{"formula": "BiCrO3", "sg": "Pnma", "xc": "r2SCAN meta-GGA", "volume per atom [A^3/atom]": 12, "lab value": "BiCrO3 (C2/c): volume 11.78 Å³/atom (7 K, diffraction)"}
{"formula": "LiEu2CuSb2", "sg": "P-6m2", "xc": "r2SCAN meta-GGA", "volume per atom [A^3/atom]": 25}